Simulation summary

Calculations on Ga4CdAg2Se8 (P2, #3) with r2SCAN+rVV10 yield a volume of 25.1 Å³/atom.
Calculations on Na3Dy5Cl18 (Pm) with r2SCAN meta-GGA yield a volume of 23.1 Å³/atom.
With r2SCAN meta-GGA, we obtain for L10 AuCu (ISPIN = 1) a volume of 14.5 Å³/atom. When AuCu (P4/mmm) is measured, the volume is 14.39 Å³/atom (diffraction).
With r2SCAN meta-GGA, we obtain for Cd4OF6 (P-43m, #215) a volume of 14.8 Å³/atom. Measurements on Cd4OF6 (P42/nmc) find a volume of 13.82 Å³/atom (293 K, diffraction).